Computed values

Within PBE, a (11-20) film of CsMgCl3 (about 7 Å thick (on the ordered crystal's own axes), with I for the outermost Cl) is found to have an electron affinity of 2.5 eV.
tetragonal Al2GaP3 (I-4m2) was studied in PBE, where its calculated smallest direct gap equals 1.834 eV.
The (11-20) surface of Al2PSb (R3m) (8.2 Å film) was studied in PBEsol, where its surface energy γ equals 0.6 J/m2.
A 2D form of beta-indium monoselenide (2L) was studied in LDA, where its cleavage energy E_cl equals 0.2 J/m2.
monoclinic ordered Sc0.25Ga0.5Al0.25N (Cm) was studied in PBE (remark: doubtful), where its m_h* (harmonic average over directions) equals 0.740 m₀.
The (100) surface of Pt2GeSi (Pmn21) (3.7 Å film) was studied in PBEsol, where its DOS within ~0.2 eV of E_F equals 0.543 states/eV per atom.
Within PBE, the (001) surface of B1 zirconium carbide (d_slab = 11.7 Å) (remark: doubtful: it includes the strain energy of another functional's geometry) is found to have a surface energy γ of 1.6 J/m2. As measured, ZrC (Fm-3m) has a mean surface energy of 0.9 J/m².
Within PBEsol0, tellurium substituting for iodine in trigonal Cl2INa3 (P-3m1) (1-in-4 replacement) is found to have a calculated largest energy gap near the Fermi level of 2.305 eV, a calculated energy gap between occupied and unoccupied states of 0.000 eV and a largest single-site spin moment (m_max) of 0.451 μ_B.
Within PBEsol, the (11-20) surface of BaS (P63/mmc) (10.9 Å film) is found to have an electron affinity of 2.3 eV. In the lab, BaS (cubic, Fm-3m) shows an electron affinity of 0.84 eV (800 K).
Within PBE, the (100) surface of tetragonal zirconium germanate (I-4m2) (d_slab = 3.9 Å) is found to have an electron affinity of 4.5 eV.
orthorhombic Ag2F5Li3 (Immm) was studied in vdW-DF (remark: doubtful), where its m_h* (harmonic average over directions) equals 5.518 m₀.
Within SCAN, the (100) surface of SnSiGe2 (C2/m) (20.5 Å film, hydrogen-capped) (remark: doubtful: it includes the strain energy of another functional's geometry) is found to have a surface energy referenced to the bulk and molecular H2 of 0.293 J/m2.
Cadmium substituting for indium in trigonal ordered In0.5Ga0.5Sb (P3m1) (1-in-9 replacement) was studied in r2SCAN+rVV10, where its substitution energy equals 0.5 eV.
α-germanium telluride was studied in SCAN, where its calculated electronic band gap equals 0.3 eV. Experiment gives it an optical gap of 0.5 eV.
A 2D form of monoclinic S4SnV (P2/m) (number of layers: 1) was studied in LDA, where its magnetization M equals 0.1 μB/atom.
Within PBEsol, a neutral germanium vacancy in tetragonal ordered Ge0.1Si0.9 (I-4m2) (50-atom simulation cell, Ge-rich chemical potentials) is found to have an energy of formation of 3.2 eV.
Within revPBE, the (111) surface of L12 TiZn3 (Pm-3m) (d_slab = 6.7 Å) is found to have a work function φ of 3.4 eV.
Antimony substituting for tin (site 2 of 2) in rhombohedral BiNaO6Sn2 (R3) (1-in-6 replacement) was studied in PBE (remark: doubtful: it includes the strain energy of another functional's geometry), where its substitution energy equals 1.4 eV.
ThOS (P4/nmm) was studied in PBEsol, where its cell volume per atom equals 17 Å³ per atom. Experiment gives it a volume of 17.66 Å³/atom (diffraction).
A 2D form of hexagonal As2O9Si3 (P63/m) (2L) was studied in HSE06, where its electron affinity equals 1.0 eV.
The (001) surface of Ni3Sn2Bi2 (C2/m) (15.6 Å film) was studied in PBEsol, where its average nearest-neighbor distance equals 2.587 angstrom, its slab thickness between the outermost nuclei equals 13.91 angstrom and its shortest nearest-neighbor distance equals 2.434 angstrom.
Within r2SCAN+rVV10, a neutral manganese-on-nickel antisite defect in orthorhombic F4MnNi (Cmmm) (24-atom simulation cell) (remark: doubtful) is found to have a calculated largest energy gap near the Fermi level of 1.829 eV.
monoclinic ordered In0.25Al0.25Ga0.5P (Cm) was studied in PBE, where its cell volume per atom equals 22 Å³ per atom.
Within PBEsol, the (010) surface of orthorhombic tantalum pentoxide (Cmmm) (d_slab = 6.6 Å) is found to have a valence band maximum below the vacuum level of 5.7 eV.